First-principles data

vdW-DF-cx run on orthorhombic CaZrO3 (Pnma) finished: calculated Eg^dir = 4.05 eV
r2SCAN+rVV10 run on ZnCs2Ge3S8 (P21/c) (remark: it relaxed far from the starting structure) finished: calculated Eg = 2.41 eV [experiment: ZnCs2Ge3S8 (phase not stated): band gap 3.32 eV]
PBE+D3 run on Al2Fe3Si4 (Cmcm) finished: cell length a = 3.624 Å, lattice parameter b = 12.074 Å, unit cell dimension c = 9.957 Å [experiment: a = 3.669, b = 12.385, c = 10.147 Å (293 K, diffraction, on the paper's own axes)]
AM05 run on NiO (nickel oxide) (Fm-3m) finished: longitudinal sound speed = 6.67 km s⁻¹, transverse sound velocity = 3.19 km s⁻¹, Debye temperature θD = 510 K [experiment: longitudinal speed of sound 6.58 km/s (298 K), transverse speed of sound 3.68 km/s (293 K), Debye temperature 595 K (single crystal, calorimetric, low-temperature specific heat)]
B3LYP run on B2 RuGa (Pm-3m) finished: Ru spin magnetic moment ms = 0.00 Bohr magnetons
r2SCAN run on Zn2MoO7Se (P21) finished: average volume per atom = 13.9 Å^3/atom [experiment: volume 13.87 Å³/atom (293 K, diffraction)]
r2SCAN run on rhombohedral bismuth telluride finished: B0 = 20 GPa [experiment: bulk modulus 28.1 GPa (powder, equation-of-state fit below 3.2 GPa)]
BEEF-vdW run on CdTe (cadmium telluride) finished: cell length a = 6.678 Å [experiment: a = 6.477 Å (cubic)]